First-principles data

## Ag5SbS4 in C2/m, +1% uniaxial strain along [100]
SOGGA results
volume: 18.9 Å^3/atom
observed: unstrained Ag5SbS4 (Cmc21): volume 20.80 Å³/atom (diffraction)

## calcium iridium oxide (CaIrO$_{3}$) in No. 182, (0001) biaxial strain, ε = +1.5%
DFT (LDA) results
theoretical band gap: 0.00 eV
observed: unstrained CaIrO3 (post-perovskite, Cmcm): band gap 0.34 eV (resistivity)